Crystal & Space group & System & Method & Remark & Result & observed \\
\hline
tetragonal ordered MgS₀.₂₅Se₀.₅Te₀.₂₅ & P4̄m2 & uniaxial [110] strain of -0.8% & HSE & - & calculated minimum direct energy gap 3.000 eV & - \\
hexagonal O₂RbSc & P6₃/mmc & uniaxial [11̄00] strain of +1% & PET-OMAD-S (machine-learned potential) & - & volume 14.4 A^3/atom & unstrained O2RbSc (P63/mmc): volume = 14.63 Å³/atom (diffraction) \\
Sc2SiS & R-3m & - & GGA-PBEsol & - & volume 18.3 A^3/atom & - \\
rhombohedral LiO₆Pb₂Sc & R3 & uniaxial [112̄0] strain of +1.6% & r2SCAN+rVV10 & - & energy difference ΔE with respect to the unstrained lattice 1.502 meV atom⁻¹; σ_uniaxial (tensile > 0) 2.443 GPa & - \\
hexagonal yttrium indium oxide & P6₃/mmc & - & r²SCAN & without LO-TO splitting & top zone-centre optical mode 633 cm⁻¹ & YInO3 (P63cm): highest zone-centre phonon = 611 cm⁻¹ (powder, 295 K, Raman) \\
NiAs-type TiAs & P63/mmc & at 2 GPa & LDA & - & density of states N(E) averaged over approximately E_F ± 0.2 eV 0.768 states/eV per atom; mean Fermi velocity ⟨v_F⟩ 3.154 10⁵ m/s & - \\
orthorhombic Au₂ScTi & Pmma & - & HSE & doubtful: the cell isn't fully relaxed & calculated band gap 0.00 eV & - \\
BaSr2HfSn2O9 & P3m1 & - & DD-RSH-CAM & - & calculated band gap 6.12 eV & - \\